Simulation summary

compound; symmetry; system; functional; cell volume per atom [Å³ per atom]; observed
silicon carbide (SiC); #187; -; r2SCAN; 9.0; SiC (R3m): volume 10.35 Å³/atom (diffraction)
moschelite (mercurous iodide); -; -; r²SCAN+D3(BJ); 35.9; volume 35.39 Å³/atom (diffraction)
Cu2InGaSe4; I-4; -; LDA; 22.4; -
Ag2V3S6Te; #189; -; PBEsol; 16.9; volume 17.74 Å³/atom (293 K, diffraction)
ordered FeSe0.5Te0.5; #187; under uniaxial strain of -1.5% in the [1-100] direction; PBEsol; 16.0; -
NiCuAl2; P4/mmm; +3% uniaxial strain along [001]; PBEsol; 12.3; -
Mg3CTe; #221; (001) plane strained biaxially by -1.6%; PBEsol; 17.4; -
TiTa2Si6 (titanium tantalum silicide); #21; under uniaxial strain of -3% in the [010] direction; LDA; 13.6; -
ordered SnS1.5Se0.5; #156; (0001) plane strained biaxially by +1%; SevenNet-0+D3(BJ) (machine-learned potential); 22.8; -
Ga4GeS8; C2/m; -; PBE+D3(BJ); 20.8; -
RuCo3Si4; R3; -0.75% biaxial strain in the (0001) plane; PBE; 11.5; -
SnZn3O4 (tin zinc oxide); #156; under 2 GPa; PET-OMat-S (machine-learned potential); 13.6; -
strontium nitride chloride (Sr2NCl); #166; -; PBE; 23.6; volume 22.81 Å³/atom (diffraction)
Sb; Pm-3m; at 6 GPa; r2SCAN; 27.0; Sb (Pm-3m) at ambient pressure: volume 31.55 Å³/atom (diffraction)
LiSbSe2; #47; -; r2SCAN; 22.8; -
GeCO4; #125; -; MACE-MPA-0 (machine-learned potential); 8.2; -